Benchmark for silver subfluoride (Ag2F) (P-3m1)

Resistivity at 300 K: calculated: DFT (r2SCAN) 15.18 μΩ cm; DFT (PBEsol) 13.97 μΩ cm | expt.: 90.9 μΩ cm (in the basal plane, 295 K, conductivity, along metallic layers)
Superconducting temperature: calculated: DFT (r2SCAN) 0 K; isotropic Eliashberg theory in PBEsol 0 K; anisotropic Eliashberg theory in PBEsol 0 K | expt.: 0.066 K
Volume: calculated: DFT (r2SCAN) 14.82 Å³/atom; DFT (PBE) 15.51 Å³/atom; hybrid DFT (HSE06) 15.35 Å³/atom; PBE+SOC 15.38 Å³/atom; DFT (PBEsol) 14.34 Å³/atom; PET-OMat-S (machine-learned potential) 15.46 Å³/atom; r²SCAN+rVV10 14.5 Å³/atom; rev-vdW-DF2 14.92 Å³/atom; SCAN 14.66 Å³/atom; DFT (LDA) 13.7 Å³/atom; revPBE+D3(BJ) 14.57 Å³/atom; MACE-MPA-0 (machine-learned potential) 15.38 Å³/atom; SevenNet-0 (machine-learned potential) 15.6 Å³/atom; PBE+D3+SOC 14.84 Å³/atom | expt.: 14.56 Å³/atom (diffraction)